When LaTiNi2Ge2 (P-3m1) (+3% biaxial strain in the (0001) plane) is calculated with r2SCAN, the mean atomic volume is 18.0 Å³/atom.
We ran r2SCAN on InAl2Ga2Sb5 (Cm) (Cm order) and found that its mean atomic volume is 30.3 Å³/atom.
We ran r2SCAN on β-NaFeO2-type ZnGeN2 (uniaxially strained by -1% along [001]) and found that its hole eff. mass (directional harmonic avg.) is 0.496 m0, its strain energy is 1.293 meV atom⁻¹ and its uniaxial stress (+ tensile, − compressive) is -3.562 GPa.
We ran HSE06+D3(BJ) on C4H9NO2Se (#2) (uniaxially strained by +0.5% along [010]) (remark: doubtful) and found that its hole eff. mass (directional harmonic avg.) is 2.544 m0.
We ran HSE06 on InWN3 (indium tungsten nitride) (#26) (biaxial ε_∥ = +1%, (001) plane) and found that its computed bandgap is 1.78 eV.
We ran WC on ZrWCrC (zirconium tungsten chromium carbide) (#187) (remark: doubtful: it includes the strain energy of another functional's geometry) and found that its formation energy per atom is 0.01 eV per atom.
When Hf2ZrNi4Si4 (hafnium zirconium nickel silicide) (#71) (uniaxially strained by +1% along [001]) is calculated with PBEsol, the DOS near E_F (about ±0.4 eV) is 0.385 states/eV per atom, the strain energy is 1.459 meV atom⁻¹ and the uniaxial stress (+ tensile, − compressive) is 3.147 GPa.
When intermetallic Y2Hf2Co3 (#166) is calculated with LDA (remark: doubtful: it includes the strain energy of another functional's geometry), the formation energy per atom is -0.32 eV per atom.
We ran PET-OMat-S (machine-learned potential) on MgZn3O4 (magnesium zinc oxide) (#6) (uniaxially strained by +1.5% along [001]) and found that its mean atomic volume is 12.4 Å³/atom.
When PtPdSi (platinum palladium silicide) (#38) (uniaxially strained by +3% along [100], zero transverse strain) is calculated with TPSS, the DOS near E_F (about ±0.2 eV) is 0.227 states/eV per atom.
We ran PET-OMat-S (machine-learned potential) on MgCd3Te4 (magnesium cadmium telluride) (#115) and found that its elastic stiffness constant C44 is 17.77 GPa, its Poisson's ratio (Voigt–Reuss–Hill average) is 0.337, its polycrystalline longitudinal sound velocity is 3.200 km/s, its polycrystalline transverse sound velocity is 1.587 km/s and its Debye temperature (elastic) is 160.8 K.
When Ni4In2SnSb (nickel indium tin antimonide) (#6) is calculated with MACE-MPA-0 (machine-learned potential), the G_Hill is 36.66 GPa, the Young's modulus (Voigt–Reuss–Hill average) is 98.40 GPa, the Poisson's ratio (Voigt–Reuss–Hill average) is 0.342, the polycrystalline longitudinal sound velocity is 4.149 km/s, the polycrystalline transverse sound velocity is 2.033 km/s and the Debye temperature (elastic) is 267.0 K.
We ran rev-vdW-DF2 on GeSb4Se7 (#164) and found that its formation energy per atom is -0.27 eV per atom.
When AgIn8Bi2 (C2/m) (-3.6% biaxial strain in the (100) plane, other dimensions held) is calculated with vdW-DF-cx, the DOS near E_F (about ±0.4 eV) is 0.428 states/eV per atom.
When LaFI2 (#160) is calculated with r²SCAN+D3(BJ) (remark: doubtful: two programs disagree under rev-vdW-DF2), the electron effective mass is 1.34 m0.
We ran SevenNet-0 (machine-learned potential) on intermetallic ReNiSn (#215) (under an applied pressure of 15 GPa) and found that its mean atomic volume is 15.9 Å³/atom.
When TaPt2S2Se4 (P3m1) (+1% uniaxial strain along [11-20]) is calculated with r²SCAN+D3(BJ), the average lateral strain is -0.390 %.
We ran optB88-vdW on intermetallic AuAl (#11) (uniaxially strained by +0.5% along [001]) and found that its computed bandgap is 0.00 eV. Measurements on unstrained AuAl (monoclinic B31, P21/m) find a band gap of 0 eV (metallic, no gap).
When In3B3N4As2 (#38) (with the lattice vectors of Ga3B3N4As2) is calculated with HSE06+D3(BJ), the computed bandgap is 0.00 eV.
We ran r2SCAN on intermetallic CrRu4 (#87) and found that its mean atomic volume is 13.2 Å³/atom.
We ran rVV10 on C14H4Te12 (#2) (under an applied pressure of 1.5 GPa) and found that its mean atomic volume is 19.5 Å³/atom.
We ran LDA on BSe (#166) and found that its hole eff. mass (directional harmonic avg.) is 0.633 m0.
When WSnTe4 (tungsten tin telluride) (#8) is calculated with r2SCAN, the DOS near E_F (about ±0.2 eV) is 0.483 states/eV per atom.
When intermetallic Cd4Pd2GaAl (#187) (biaxial ε_∥ = +2.4%, (0001) plane) is calculated with HSE06, the DOS near E_F (about ±0.2 eV) is 0.204 states/eV per atom.
We ran r2SCAN on Mg2Cd3ZnO6 (P2/m) (-1.5% uniaxial strain along [010]) (remark: doubtful) and found that its hole eff. mass (directional harmonic avg.) is 0.801 m0.
We ran PBEsol on KCNTe (#57) and found that its computed E_g^dir is 2.700 eV.
We ran rSCAN on NaB6C (#38) (biaxial ε_∥ = +2%, (001) plane) and found that its computed E_g^dir is 1.648 eV.
We ran rVV10 on C5H3I2N (#42) and found that its mean atomic volume is 15.8 Å³/atom. In the lab, it shows a volume of 16.30 Å³/atom (148 K, diffraction).
We ran GW (G₀W₀@HSE06) on C2H2N2O (#62) (under an applied pressure of 4 GPa) and found that its computed bandgap is 7.15 eV.
When intermetallic La2NiCu (#123) is calculated with SevenNet-0 (machine-learned potential) (remark: without LO-TO splitting), the highest-frequency Γ mode without LO–TO splitting is 91 cm-1.
When intermetallic CrRu3 (#221) is calculated with PBEsol, the bulk modulus K is 325 GPa.
When Lu2ZnNi2 (Immm) (-1.5% uniaxial strain along [100]) is calculated with PET-OMat-S (machine-learned potential), the strain energy is 1.102 meV atom⁻¹ and the uniaxial stress (+ tensile, − compressive) is -1.272 GPa.